DFT results

Formula & Space group & Case & Theory & Remark & Result & measured \\
\hline
InAg₃O₂ & Cmce, No. 64 & -1.5% (100) biaxial strain & DFT (PBEsol) & - & largest Ag–ligand distance in the first coordination shell 2.057 Å & - \\
AgHgH₃ & Pm-3m, No. 221 & in the unit cell of NaHgH₃ & DFT (PBEsol) & - & density of states N(E) averaged over approximately E_F ± 0.2 eV 0.207 states/eV per atom & - \\
HfNBr & - & two-dimensional crystal, +1% equibiaxial in-plane strain & revTPSS & - & ionization potential (IP) 6.19 eV & - \\
HfSSe & - & two-dimensional crystal & r2SCAN+rVV10 & - & ionization potential (IP) 6.15 eV & - \\
SiCO₄ & P2, No. 3 & -2.4% (010) biaxial strain & CHGNet 0.3.0 (machine-learned potential) & - & energy relative to the unstrained structure 7.494 meV per atom; avg. in-plane stress (+ = tension) -4.882 GPa & - \\
In₃GaPAs₃ & Pmm2, No. 25 & - & MACE-MPA-0 (machine-learned potential) & - & heat of formation -0.26 eV atom⁻¹ & - \\
zinc blende AlN & - & - & r2SCAN meta-GGA & - & one-third of the trace of the high-frequency dielectric tensor 4.254; long-wavelength refractive index n_∞ averaged over polarisation directions 2.063; optical birefringence (extraordinary minus ordinary) 0.000 & electronic permittivity = 4.2 (zinc blende); AlN (P63mc): refractive index = 2.15 (infrared) \\
InGaCuO₄ & R3m, No. 160 & under uniaxial strain of +1% in the [0001] direction & DFT (PBEsol) & - & lattice parameter a 3.369 Å; cell parameter along the c axis 24.80 Å; ρ_calc 6.378 g/cc; average nearest-neighbour interatomic distance 1.979 Å; shortest bond length from In to its first coordination sphere 2.177 Å; largest In–ligand distance in the first coordination shell 2.242 Å & - \\
InGaAlSb3 & Imm2 & - & DFT (PBEsol) & - & cell volume per atom 30.6 Å³/atom & - \\
HfTi₃O₈ & Pm, No. 6 & -2% (001) biaxial strain & DFT (PBEsol) & - & average electron effective mass 2.23 m_e & - \\
BiSbSe₃ & C2/m, No. 12 & - & r2SCAN+D3(BJ) & - & cell volume per atom 28.5 Å³/atom & - \\
SnSi₃ & R3m, No. 160 & +4.5% (0001) biaxial strain & DFT (PBEsol) & - & energy relative to the unstrained structure 44.88 meV per atom; avg. in-plane stress (+ = tension) 6.280 GPa & - \\
zinc blende MgS & - & - & PET-OMat-S+D3(BJ) (machine-learned potential) & - & cell volume per atom 22.2 Å³/atom & MgS (Fm-3m): volume = 17.61 Å³/atom (diffraction) \\
LaSc₂RuO₆ & R3, No. 146 & strained +4.5% in shear between [0001] and [1-100] & HSE06+D3(BJ)-ATM & - & net spin moment 0.10 μB per atom & - \\
CdZnO₂ & R3m, No. 160 & - & DFT (PBEsol) & - & lattice parameter a 3.355 Å; cell parameter along the c axis 16.96 Å; ρ_calc 6.320 g/cc; average nearest-neighbour interatomic distance 2.012 Å; minimum nearest-neighbour distance for Cd 2.155 Å & - \\
Zn₄Se₂STe & Pm, No. 6 & +1.5% (010) biaxial strain, out-of-plane dimension fixed & DFT (PBEsol) & - & calculated minimum direct band gap 0.583 eV & - \\
Ti₃Co₃GeSi₂ & P-6, No. 174 & - & SevenNet-l3i5 (machine-learned potential) & - & cell volume per atom 13.2 Å³/atom & - \\
TaHf3Si3Ge & Pm & - & rSCAN & doubtful: the cells may differ in a second way, such as a distortion that only some of them made, so their differences needn't come from the stated change & density of states N(E) averaged over approximately E_F ± 0.2 eV 0.369 states/eV per atom & - \\
W₃ReSe₈ & P-6m2, No. 187 & under an applied pressure of 4.5 GPa & r2SCAN meta-GGA & - & calculated E_g 0.00 eV & - \\
Ge₃N₄ & P31c, No. 159 & - & DFT (PBEsol) & - & cell volume per atom 12.5 Å³/atom & - \\
Pb₃CdTe₄ & Imma, No. 74 & - & DFT (PBEsol) & - & heat of formation -0.33 eV atom⁻¹ & - \\
GaAlAsSb & R3m, No. 160 & +0.8% (0001) biaxial strain & DFT (PBEsol) & - & energy relative to the unstrained structure 1.214 meV per atom; avg. in-plane stress (+ = tension) 0.971 GPa & - \\
CdZn4O5 & Cm & - & DFT (PBEsol) & - & lattice parameter a 10.93 Å; unit cell dimension b 3.277 Å; cell parameter along the c axis 8.087 Å; ρ_calc 5.982 g/cc; average nearest-neighbour interatomic distance 1.992 Å; conventional-cell β 119.5 ° & - \\
o-LiMnO₂ & - & +1.5% (010) biaxial strain & r2SCAN meta-GGA & - & max. atomic spin moment m_s 3.616 μB; energy relative to the unstrained structure 3.444 meV per atom; avg. in-plane stress (+ = tension) 4.159 GPa & LiMnO2 (Pmmn): ordered moment = 3.69 μB (for Mn, at 11 K, by neutron diffraction, on a powder) \\